| Compound | Symmetry | System | Theory | Remark | V/N [Å^3/atom] | experiment |
|---|---|---|---|---|---|---|
| LiH2N | I-4 | 2 GPa | r2SCAN meta-GGA | - | 7.3 | LiH2N (I-4) at ambient pressure: volume 8.13 Å³/atom (diffraction) |
| ZnO | Cmc21 | - | MACE-MPA-0 (machine-learned potential) | - | 12.4 | ZnO (P63mc): volume 11.90 Å³/atom (293 K, diffraction) |
| GeSb2Se2Te2 | R-3m | 1 GPa | DFT (PBE) | - | 27.4 | - |
| NbP | I41md | uniaxial strain ε = -0.8% along [110] | DFT (PBEsol) | - | 15.5 | - |
| KLaCrO3 | C2 | +2.4% biaxial strain in the (001) plane | CHGNet 0.3.0 (machine-learned potential) | - | 16.1 | - |
| thiospinel Co2CuS4 | - | +1.6% equibiaxial strain in (001) | DFT (PBE) | - | 15.5 | unstrained Co2CuS4 (Fd-3m): volume 15.14 Å³/atom (diffraction) |
| GaFeMo | I4mm | uniaxial strain ε = +1.2% along [001] | SevenNet-0 (machine-learned potential) | doubtful: it relaxed to a cell whose proportions differ from the given one's by over 8% | 13.7 | - |
| W4S3Se5 | P3m1 | +2% equibiaxial strain in (0001) | GFN1-xTB (tight binding) | - | 18.7 | - |
| orthorhombic tridymite (SiO2) | C2221 | uniaxial strain ε = -1% along [100] | non-SCC DFTB (tight binding) | - | 13.7 | unstrained SiO2 (C2221): volume 15.08 Å³/atom (diffraction) |
| Hf2CaBaO6 | Imm2 | - | MACE-MPA-0 (machine-learned potential) | - | 14.0 | - |
| Cu3Au-type Cu3Pd | - | -1% equibiaxial strain in (001) | MEAM (force field) | - | 12.0 | unstrained Cu3Pd (Pm-3m): volume 12.56 Å³/atom (diffraction) |
| W3NbS4Se4 | Pm | - | DFT-LDA | - | 18.6 | - |
| Ag2Ga2SeS3 | Cm | P1 order with 67% unlike pairs | MACE-MPA-0 (machine-learned potential) | - | 23.0 | - |
| MgZn2O3 | P3m1 | +1.5% biaxial strain in the (10-10) plane | DFT (PBEsol) | - | 12.0 | - |
| ScAlN2 | Pna21 | -2.25% biaxial strain in the (100) plane | r2SCAN meta-GGA | - | 11.9 | - |
| Cd3Ga2SiO8 | Cm | - | DFT (PBE) | - | 12.3 | - |